Within r2SCAN, NaCaAsO₄ in I-4, no. 82 is found to have a calculated band gap of 4.16 eV.

GeO2 in P21/c was studied in HSE06, where its calculated band gap equals 5.55 eV. Experimentally, GeO2 (rutile, P42/mnm) has an optical gap of 5.35 eV (direct-allowed transition).

PNO₂Br₆ in C2/m, no. 12 was studied in HSE06+D3(BJ), where its calculated band gap equals 1.57 eV.

Within HSE06, ordered Si₀.₅Ge₀.₅ in P-3m1, no. 164 (+1.5% biaxial strain in the (0001) plane, other dimensions held) is found to have a calculated band gap of 0.60 eV. Experimentally, Si0.5Ge0.5 (alloy, amorphous) has an optical gap of 1.45 eV (film, hydrogenated a-Si,Ge:H, about 50 at.% Ge, glow discharge, Tauc plot).

Sn3GeO8 in P-4m2 (+2% biaxial strain in the (110) plane, other dimensions held) was studied in WC, where its calculated band gap equals 0.72 eV.

Within SCAN, HfPt2Si2 in I4/mmm (on the lattice of HfNi2Si2) is found to have a calculated band gap of 0.00 eV.

Within B3LYP, MgPb₂Se₃ in P-3m1, no. 164 is found to have a calculated band gap of 1.36 eV.

MnZn₃Te₄ in P-42m, no. 111 was studied in HSE06, where its calculated band gap equals 2.26 eV.

Within WC, Sr4HfGe3O12 in P-1 (on the lattice of Ca4HfGe3O12) is found to have a calculated band gap of 2.77 eV.

BaCdAl₂Si in Imm2, no. 44 was studied in HSE06, where its calculated band gap equals 0.00 eV.

Within HSE06, Ti₄MoWAl₆ in C2/m, no. 12 (+1.6% uniaxial strain along [010]) is found to have a calculated band gap of 0.00 eV.

Within DD-r2SCANH, GeN2 in Pa-3 (on the lattice of SiN2) is found to have a calculated band gap of 5.99 eV.

Within PBEsol, Ti₃Ir₂AuGa₂Al in Amm2, no. 38 is found to have a calculated band gap of 0.00 eV.

ScBi₂SbS₆ in P1, no. 1 (-1.2% uniaxial strain along [001]) was studied in HSE06, where its calculated band gap equals 2.35 eV.

ordered Mg₀.₂₅Cd₀.₇₅S in P3m1, no. 156 was studied in HSEsol, where its calculated band gap equals 2.47 eV.

AlIn3S8 in Cm was studied in HSE06+D3(BJ), where its calculated band gap equals 1.88 eV.

NbZr₂S₃Te₃ in Cm, no. 8 was studied in vdW-DF3-opt1, where its calculated band gap equals 0.00 eV.

YZnPtGe2 in F222 was studied in HSE03, where its calculated band gap equals 0.00 eV.

SrCa2Sb2 in P-3m1 was studied in DD-RSH-CAM, where its calculated band gap equals 1.87 eV.

BaTa2O6 in P-31m was studied in TASK, where its calculated band gap equals 5.41 eV. When BaTa2O6 (orthorhombic) is measured, the band gap is 4.1 eV.

Within HSE06, Mg₃GeC₂N₆ in C2/m, no. 12 is found to have a calculated band gap of 3.50 eV.

Mg₆AlSn in P4/mmm, no. 123 was studied in HSE06, where its calculated band gap equals 0.00 eV.

Within LAK, MgO in Fm-3m is found to have a calculated band gap of 6.01 eV. When it is measured, the band gap is 8.0 eV (probably optical gap).

CdZn₄Se₄Te in R3m, no. 160 was studied in r2SCANh+SOC, where its calculated band gap equals 0.47 eV.

Within r2SCAN+D4, Sr₂In₂O₅ in I-42m, no. 121 (on the lattice of Ba2In2O5) is found to have a calculated band gap of 1.98 eV.

Within r2SCANh, PbCd₃Se₄ in Cm, no. 8 is found to have a calculated band gap of 1.78 eV.

Within HSE06, TaTiSi₄ in Amm2, no. 38 is found to have a calculated band gap of 0.00 eV.

Rb₄HCl₃ in Cmmm, no. 65 (at 6 GPa) was studied in r2SCAN+D3(BJ)-ATM, where its calculated band gap equals 4.45 eV.

Within HSE06, Nb₄InSiC₂ in P-6m2, no. 187 is found to have a calculated band gap of 0.00 eV.

BaMgIn₃ in I-4m2, no. 119 was studied in PBEsol+D3(BJ), where its calculated band gap equals 0.00 eV.

Within BEEF-vdW, Ta₂Pd₃Ag in P4mm, no. 99 is found to have a calculated band gap of 0.00 eV.

RuSi₄P₄ in P1, no. 1 was studied in r2SCAN, where its calculated band gap equals 1.66 eV. Experimentally, RuSi4P4 (P1) has a band gap of 1.9 eV (powder, diffuse reflectance).